DFT results

Calculations on YNbInC in P6_3mc, hexagonal with SevenNet-0 (machine-learned potential) yield a volume of 18.6 Å³ per atom.
Calculations on In3GaP3As in R3m, rhombohedral ((0001) in-plane biaxial strain of -1%) with GGA-PBEsol yield a strain normal to the (0001) plane of 0.582 %.
With GGA-PBE, we obtain for Lu2GaAlO6 in Cm a volume of 13.1 Å³ per atom.
Calculations on As2Te3 in C2/m (+0.8% uniaxial strain along [100]) with PBE+D3(BJ) (remark: without LO-TO splitting) yield a highest zone-center phonon of 191 cm⁻¹. Measurements on unstrained As2Te3 (alpha, monoclinic, C2/m) find a highest zone-centre phonon of 200 cm⁻¹ (powder, 300 K, Raman spectroscopy).